Simulation summary

crystal, space group, functional, remark, result, expt.
Ac₃GaO₆, P2₁/c, DFT-r2SCAN, -, magnetization M 0.00 μB/atom, -
π-HoBO₃, -, DFT-r2SCAN, -, formation energy per atom -3.41 eV atom⁻¹, -
BaC, C2/m, r2SCAN+rVV10, -, calculated density 3.66 g/cc; cohesive energy of the solid 5.05 eV atom⁻¹; DOS(EF) 0.65 per eV per atom, -
SrCuGe, P6₃/mmc, "r2SCAN, for the best-conducting or the mean polarisation", above a zero of ε1 at 0.94 eV that is too damped to count, lowest plasmon excitation energy (polarization-averaged or polarized along the best-conducting direction) 3.16 eV, -
paraelectric LiNbO₃, R3̄c, "a calculation of effective masses (r2SCAN on HSE06's structure, without spin-orbit coupling)", -, average hole effective mass (r2SCAN) 2.79 m0; electron DOS mass 2.50 m0; minimum directional electron effective mass 0.50 m0; electron effective mass in the heaviest direction 0.75 m0; splitting between the lowest and next conduction bands at the conduction band minimum 1.12 eV; valence-band DOS effective mass 7.62 m0, -
PbFCl-type PbIF, -, r2SCAN+rVV10, -, average volume per atom 26.3 Å³ per atom, "volume = 26.33 Å³/atom (293 K, diffraction)"
Ba3ThB24, Im-3m, DFT-r2SCAN, -, average volume per atom 10.7 Å³ per atom, -
VSbO₄, C2, DFT-HSE06, -, calculated E_gap 2.68 eV, -
TlAsS₂, R3̄m, r2SCAN+rVV10, -, calculated density 6.33 g/cc; energy relative to competing phases 97 meV/atom; cohesive energy of the solid 3.12 eV atom⁻¹, "TlAsS2 (lorandite, P21/c): density = 5.53 g/cm³ (specific gravity of mineral)"
CuAuBe₂, P4/mmm, DFT-r2SCAN, -, calculated E_gap 0.00 eV, -
Li2HgSiO4, Pnma, DFT-r2SCAN, -, magnetization M 0.00 μB/atom, -
KH₄ClF₄, C2, r2SCAN+rVV10, -, average volume per atom 12.5 Å³ per atom, -
P₄O₇, P1, "HSE06, of the electrons alone, at long wavelengths", -, birefringence Δn 0.145; index of refraction 1.575, -
KCaCl₃, R3m, DFT-HSE06, -, formation energy per atom -2.36 eV atom⁻¹, "KCaCl3 (orthorhombic, Pnma): formation enthalpy = -1244.3 kJ/mol (298 K)"
CaBe2Ge2-type LaNi₂As₂, -, DFT-r2SCAN, -, calculated density 7.92 g/cc; cohesive energy of the solid 4.72 eV atom⁻¹; DOS(EF) 0.38 per eV per atom, -
TaH, P4/nmm, DFT-PBEsol, -, electrical resistivity of a square nanowire 8 nm wide at room temperature 26.9 μΩ·cm, -
RbAg₂VS₄, I4̄2m, DFT-HSE06, -, calculated E_gap 0.57 eV, -
Sc₂OsIn, P4/mmm, DFT-r2SCAN, -, "line resistivity at 8 nm linewidth and 300 K (square cross-section, r2SCAN) 16.5 μΩ·cm", -
TiS₂, P3̄m1, DFT (LDA), -, calculated density 3.59 g/cc; DOS(EF) 0.21 per eV per atom, density = 3.22 g/cm³ (hexagonal)
K₂NiH₆, Fm3̄m, r2SCAN+rVV10, -, magnetization M 0.00 μB/atom, -
Tl2Cu2ThTe4, C2/m, r2SCAN+rVV10, without LO-TO splitting, highest Γ-point phonon frequency 153 cm⁻¹, -
Ba₂CoCrO₆, Fm3̄m, r2SCAN+U, -, largest atom-resolved magnetic moment 2.63 μ_B; volume magnetization μ0M 0.00 T; magnetic energy difference ΔE = E_other − EFM (lowest-energy other order) -18 meV per magnetic atom, -
Sb₁₆O₂₃, P4̄2₁m, DFT-r2SCAN, -, formation energy per atom -1.36 eV atom⁻¹, -
Na₂Sn₂O₃, Pmn2₁, DFT-r2SCAN, -, average volume per atom 17.6 Å³ per atom, -
LiSi₆As₃, Cc, "r2SCAN, from the elastic constants", -, vL (polycrystal) 6.44 km s⁻¹; transverse elastic wave velocity vt of the polycrystalline material 3.75 km s⁻¹; Debye temperature θD calculated from elastic constants 448 K, -
BaBiI, P4/nmm, "r2SCAN+rVV10, from the optical spectrum", -, intraband plasma frequency 4.70 eV, -
Cs4HgP2, R-3m, DFT-r2SCAN, -, magnetization M 0.00 μB/atom, -
MgNiO3, R-3, DFT-HSE06, -, calculated E_gap 3.12 eV, -
KCdScTe3, Cmcm, DFT-r2SCAN, -, calculated density 4.85 g/cc; energy relative to competing phases 45 meV/atom; cohesive energy of the solid 3.26 eV atom⁻¹, -
ordered In₀.₅Al₀.₅Cl₂, I4₁/a, DD-r2SCANH with spin-orbit coupling, -, energy by which the lowest direct gap exceeds the band gap with the DD-r2SCANH functional 0.04 eV, -
ZnBe₂WN₄, Pc, DFT-r2SCAN, -, average volume per atom 9.9 Å³ per atom, -
KCu₂S₂, Pnnm, DFT-r2SCAN, -, "width of the transparency window above the lowest plasmon 0.10 eV; width of the energy window where the principal components of Re ε differ in sign 0.65 eV; C* value in CIELAB colour space 8; L* 50; a* (+ red, − green) -6; colour coordinate b* 5", -